DFT results

When ordered PdNi3Ge0.5Si3.5 (space group Pm, No. 6) is calculated with DFT (r2SCAN), the DOS within ~0.4 eV of EF is 0.280 states/eV per atom.

When AgCu2Sb (space group P3m1, No. 156) is calculated with DFT-PBE, the DOS within ~0.4 eV of EF is 0.371 states/eV per atom.

When ordered W0.25Mo0.75N (space group P63mc, No. 186) (at 5 GPa) is calculated with r2SCAN+SOC, the DOS within ~0.4 eV of EF is 0.366 states/eV per atom.

We ran DFT-PBEsol on La5Si3 (space group I4/mcm) (+3.6% shear strain between [100] and [001]) and found that its DOS within ~0.4 eV of EF is 0.951 states/eV per atom, its E_strained − E_unstrained is 3.301 meV/atom and its shear stress τ is 1.121 GPa.

When In5AlAs6 (space group Immm, No. 71) is calculated with TPSS, the DOS within ~0.4 eV of EF is 0.414 states/eV per atom.

We ran MS2 on HfZr2TiN4 (space group Cccm) and found that its DOS within ~0.4 eV of EF is 0.341 states/eV per atom.

We ran DFT (r2SCAN) on pyrite-type nickel disulphide (space group Pa-3, No. 205) (+2% biaxial strain in the (001) plane) and found that its DOS within ~0.4 eV of EF is 0.715 states/eV per atom, its E_strained − E_unstrained is 4.265 meV/atom and its direction-averaged in-plane stress σip (positive for tension) is 2.436 GPa.

We ran DFT (r2SCAN) on Y3Al2 (space group P42/mnm) (+2.4% uniaxial strain along [001]) and found that its DOS within ~0.4 eV of EF is 1.025 states/eV per atom, its E_strained − E_unstrained is 2.610 meV/atom and its σ (uniaxial, tension positive) is 1.357 GPa.

When skutterudite LaRu4P12 (-2.4% biaxial strain in the (111) plane, other dimensions held) is calculated with DFT (r2SCAN), the DOS within ~0.4 eV of EF is 0.174 states/eV per atom, the E_strained − E_unstrained is 25.29 meV/atom and the direction-averaged in-plane stress σip (positive for tension) is -11.39 GPa.

When Ca2CuB2O6 (space group R-3m, No. 166) (at 12 GPa) is calculated with PW91, the DOS within ~0.4 eV of EF is 0.188 states/eV per atom, the spin polarization near EF is -79.56 % and the highest spin magnetic moment among all atomic sites is 0.656 μ_B.

When manganese aluminium boride MAB phase (spins ferromagnetic) is calculated with DFT-PBE, the DOS within ~0.4 eV of EF is 0.575 states/eV per atom, the spin polarization near EF is 21.56 % and the highest spin magnetic moment among all atomic sites is 0.413 μ_B. When Mn2AlB2 (Cmmm) is measured, the ordered moment is 0.71 μB (for Mn, 1.6 K, neutron powder diffraction).

We ran DFT-PBE on LiZnC12 (space group P6/mmm, No. 191) (+1.6% biaxial strain in the (11-20) plane) and found that its DOS within ~0.4 eV of EF is 0.134 states/eV per atom, its E_strained − E_unstrained is 6.058 meV/atom and its direction-averaged in-plane stress σip (positive for tension) is 4.372 GPa.

When Nb2WReS8 (space group P3m1, No. 156) is calculated with rSCAN, the DOS within ~0.4 eV of EF is 0.503 states/eV per atom and the highest spin magnetic moment among all atomic sites is 0.008 μ_B.

When Na9Sn4 (space group Cmcm, No. 63) (+3% biaxial strain in the (001) plane, other dimensions held) is calculated with DFT-PBEsol, the DOS within ~0.4 eV of EF is 0.297 states/eV per atom, the E_strained − E_unstrained is 8.114 meV/atom and the direction-averaged in-plane stress σip (positive for tension) is 1.453 GPa.

When NiAgAl3 (space group P3m1, No. 156) (+3.6% biaxial strain in the (0001) plane) is calculated with DFT (LDA), the DOS within ~0.4 eV of EF is 0.219 states/eV per atom, the E_strained − E_unstrained is 31.41 meV/atom and the direction-averaged in-plane stress σip (positive for tension) is 8.790 GPa.

We ran WC on Au3Ag2Cu7 (space group P-4m2, No. 115) (remark: doubtful) and found that its DOS within ~0.4 eV of EF is 0.247 states/eV per atom.

We ran DFT-PBEsol on TiMo2SnS8 (space group C2/m, No. 12) (+2.25% uniaxial strain along [100], other dimensions held) and found that its DOS within ~0.4 eV of EF is 0.483 states/eV per atom, its E_strained − E_unstrained is 2.610 meV/atom and its σ (uniaxial, tension positive) is 1.873 GPa.

When MnCoPt2 (space group Pmmm) is calculated with DFT-PBEsol, the DOS within ~0.4 eV of EF is 1.008 states/eV per atom and the highest spin magnetic moment among all atomic sites is 3.337 μ_B.

When defect pyrochlore CsW2O6 (-4.5% biaxial strain in the (001) plane) is calculated with DFT-PBEsol, the DOS within ~0.4 eV of EF is 0.480 states/eV per atom, the E_strained − E_unstrained is 51.99 meV/atom and the direction-averaged in-plane stress σip (positive for tension) is -12.24 GPa.

When TaMo3S5Te3 (space group Pm, No. 6) is calculated with r2SCAN+rVV10, the DOS within ~0.4 eV of EF is 0.281 states/eV per atom.

When manganese ditelluride (MnTe2) (space group Pa-3, No. 205) is calculated with DFT (LDA), the DOS within ~0.4 eV of EF is 0.794 states/eV per atom, the spin polarization near EF is -27.03 % and the highest spin magnetic moment among all atomic sites is 3.273 μ_B. When it is measured, the ordered moment is 5 μB (cubic, for Mn, 4.2 K).

We ran DFT (LDA) on Pd2Au2In3Sn (space group Amm2, No. 38) (-1.2% uniaxial strain along [001]) and found that its DOS within ~0.4 eV of EF is 0.346 states/eV per atom and its σ (uniaxial, tension positive) is -0.838 GPa.

When LiYZn6P5 (space group I4mm) (at 1 GPa) is calculated with DFT (LDA), the DOS within ~0.4 eV of EF is 0.237 states/eV per atom.

We ran rSCAN on CdNb2Se6 (space group P42/mnm, No. 136) and found that its DOS within ~0.4 eV of EF is 0.281 states/eV per atom.

We ran DFT-PBE on Be5Fe2Al4 (space group C2/m) (+2.4% biaxial strain in the (001) plane) and found that its DOS within ~0.4 eV of EF is 0.382 states/eV per atom, its E_strained − E_unstrained is 11.60 meV/atom and its direction-averaged in-plane stress σip (positive for tension) is 6.627 GPa.

We ran DFT (r2SCAN) on Pb3NbZr2O9 (space group Cmmm, No. 65) (at 12 GPa) (remark: doubtful) and found that its DOS within ~0.4 eV of EF is 0.246 states/eV per atom.

When ordered WGe0.25Si1.75 (space group Pm, No. 6) (+1.8% shear strain between [100] and [010]) is calculated with DFT-PBE, the DOS within ~0.4 eV of EF is 0.155 states/eV per atom, the E_strained − E_unstrained is 2.563 meV/atom and the shear stress τ is 3.261 GPa.

We ran WC on Nb2MnCo3 (space group P63/mmc, No. 194) and found that its DOS within ~0.4 eV of EF is 1.298 states/eV per atom, its spin polarization near EF is 4.94 % and its highest spin magnetic moment among all atomic sites is 0.964 μ_B.

When LiMnVF6 (space group P42nm, No. 102) (-2.25% biaxial strain in the (110) plane, other dimensions held) is calculated with DFT-PBEsol, the DOS within ~0.4 eV of EF is 0.446 states/eV per atom, the spin polarization near EF is 100 %, the highest spin magnetic moment among all atomic sites is 3.989 μ_B, the E_strained − E_unstrained is 7.268 meV/atom and the direction-averaged in-plane stress σip (positive for tension) is -4.805 GPa.

When Zr2CN (space group Pmmn, No. 59) is calculated with DFT (LDA), the DOS within ~0.4 eV of EF is 0.232 states/eV per atom.

We ran DFT-PBEsol on WAl4 (space group Cm, No. 8) (+0.5% uniaxial strain along [001]) and found that its DOS within ~0.4 eV of EF is 0.282 states/eV per atom, its E_strained − E_unstrained is 0.233 meV/atom and its σ (uniaxial, tension positive) is 1.049 GPa.

We ran DFT (r2SCAN) on HfW2TiO8 (space group Cmm2) (-0.75% biaxial strain in the (001) plane) and found that its DOS within ~0.4 eV of EF is 0.426 states/eV per atom.